Task: estimate the r2SCAN meta-GGA result for Na₂TeO₃ (space group P-3, no. 147).
Answer: volume 15 Å³ per atom
As measured, Na2TeO3 (P21/c) has a volume of 14.67 Å³/atom (diffraction).

Task: estimate the DFT (PBE) result for a neutral Zr-on-Si antisite (next to 4 Ir, 2 Ta and 3 Zr) in ZrTaIr2Si2 (space group Pmn21) (24-atom cell, from the pure elements) (remark: doubtful: it includes the strain energy of another functional's geometry).
Answer: formation energy 4.4 eV

Q: What does HSEsol give for a 2D sheet of epsilon-InSe (1 layer)?
A: The calculated smallest direct gap is 2.478 eV.
Measurements on InSe (P-6m2) find an optical gap of 1.9 eV (film, 2 layers, 300 K, photoluminescence).

Q: What does DFT (PBE) give for the (001) MnP-type CoAs surface (5.9 Å film)?
A: The magnetic moment is 0.0 μB per atom.

Q: What does DFT-LDA give for a 2D sheet of SnSSe (space group P2₁/m, no. 11) (2 layers)?
A: The calculated band gap is 0.7 eV.
Experimentally, SnSSe (alloy, P-3m1) has a band gap of 1.59 eV (nanostructure, diffuse reflectance).

Task: estimate the DFT (PBE) result for KCO₂ (space group Pbam, no. 55).
Answer: lattice constant a 6.202 Å, lattice constant b 11.06 Å, lattice constant c 3.499 Å, density 2.300 g/cm³, mean distance to the nearest neighbour 1.662 Å and shortest distance between two atoms 1.264 Å
As measured, it has a = 10.912, b = 6.116, c = 3.44 Å (diffraction, on the paper's own axes).

Q: What does WC give for a Cd_Al center in a sheet of AlCl₃ (1 in 8)?
A: The calculated widest gap near the Fermi level is 4.758 eV and the calculated gap between filled and empty levels is 0.000 eV.

Q: What does BLYP give for the (0001) α-Ga₂O₃ surface (space group R-3c, no. 167) (4.5 Å film)?
A: The ionization energy is 6.0 eV.

Task: estimate the DFT (PBE) result for V₂MgO₆ (space group Amm2, no. 38).
Answer: volume 15 Å³ per atom
Experimentally, V2MgO6 (C2/m) has a volume of 11.28 Å³/atom (diffraction).

Task: estimate the MACE-MPA-0+D3(BJ) (machine-learned potential) result for Ge₂N₂O (space group Cmc2₁, no. 36).
Answer: volume 14 Å³ per atom
Measurements on it find a volume of 13.68 Å³/atom (diffraction).

Task: estimate the DFT (PBEsol) result for Al₂CuNi (space group P4/mmm, no. 123).
Answer: density of states within about 0.2 eV of the Fermi level 0.225 states/eV per atom and mean Fermi velocity 8.782 10⁵ m/s

Q: What does DFT (PBE) give for the (010) surface of TiNbSi4 (space group Amm2) (5.3 Å film)?
A: The work function is 4.5 eV.

Q: What does DFT (PBE) give for a Zn_Al center (next to 4 Al and 10 Li) in Al₄Li₅ (space group P-3m1, no. 164) (1 in 16)?
A: The density of states within about 0.4 eV of the Fermi level is 0.174 states/eV per atom.

Q: What does DFT-LDA give for CoB (space group Pnma, no. 62) (remark: doubtful: it includes the strain energy of another functional's geometry)?
A: The formation energy is -0.6 eV per atom.

Q: What does PBE+SOC give for a 2D sheet of ordered Sn₀.₅Ge₀.₅Te₂?
A: The density of states within about 0.4 eV of the Fermi level is 0.685 states/eV per atom.

Task: estimate the DFT (PBEsol) result for Al₃Cu (space group C2/m, no. 12).
Answer: density of states within about 0.2 eV of the Fermi level 0.348 states/eV per atom and mean Fermi velocity 11.03 10⁵ m/s